Computed values

| compound | space group | case | expt. | method | remark | V/N [Å^3/atom] |
|---|---|---|---|---|---|---|
| Ni3C | R-3c | - | - | PET-OMAD-S (machine-learned potential) | - | 9.5 |
| orthorhombic PdCr4 | Fmmm | - | - | HSE06 | - | 12.0 |
| tetragonal Ir3Fe | P4/mmm | - | - | TM | - | 13.5 |
| tetragonal Al3NiPtIr | P4mm | - | - | LDA | - | 12.8 |
| Ga3Al2AsSb4 | R3m | -1.6% uniaxial strain along [0001] | - | r²SCAN | - | 27.6 |
| MgV2Rh3 | P4/mmm | - | - | r²SCAN+rVV10 | - | 13.8 |
| VZn3 | Cmcm | - | VZn3 (Pm-3m): volume 14.24 Å³/atom (diffraction) | SevenNet-0 (machine-learned potential) | - | 14.5 |
| orthorhombic Pd5NiHf3Mg3 | Cmm2 | - | - | r²SCAN | - | 17.1 |
| Rb2H2Te | C2/c | - | - | r²SCAN+D3(BJ)-ATM | - | 30.4 |
| GaAl3As3Sb | Cm | -1% biaxial strain in the (100) plane | - | HSE06 | - | 24.0 |
| tetragonal CaLi2OTe | P4/mmm | - | - | HSE12s | - | 17.3 |
| orthorhombic ZnCdMg2Se4 | Pmm2 | - | - | PET-MAD-S 1.6 (machine-learned potential) | - | 25.9 |
| stannite SnZnCu2S4 | - | - | SnZnCu2S4 (I-4): volume 20.02 Å³/atom (293 K, diffraction) | r²SCAN+D3(BJ)-ATM | - | 19.6 |
| tetragonal Rh3Nb2Ta | P4/mmm | - | - | PBEsol | - | 15.3 |
| trigonal Ag3RbTeSe | P3m1 | - | - | r²SCAN | - | 34.0 |
| cubic TlRhNbLi | F-43m | - | - | PBE0 | - | 15.8 |
| orthorhombic CoYLa | Immm | at 2 GPa | - | r²SCAN | - | 24.9 |
| tetragonal ZnBe2MgS4 | P-42m | -1% biaxial strain in the (001) plane | - | r²SCAN | - | 17.4 |
| tetragonal AgAuPtY | I-4m2 | +1% uniaxial strain along [001] | - | MS-PBEl | - | 18.5 |
| MgAl2F8 | C2/m | - | - | r²SCAN+D3(BJ) | doubtful | 14.1 |
| WRh | P4/mmm | - | - | OFR2 | - | 14.5 |
| tetragonal InNaSe2 | I-42d | - | InNaSe2 (R-3m): volume 23.79 Å³/atom (diffraction) | PBEsol | - | 30.0 |
| trigonal PbInScI6 | P312 | - | - | OFR2 | - | 41.9 |
| IrAl5 | Pmmm | - | - | r²SCAN | - | 14.9 |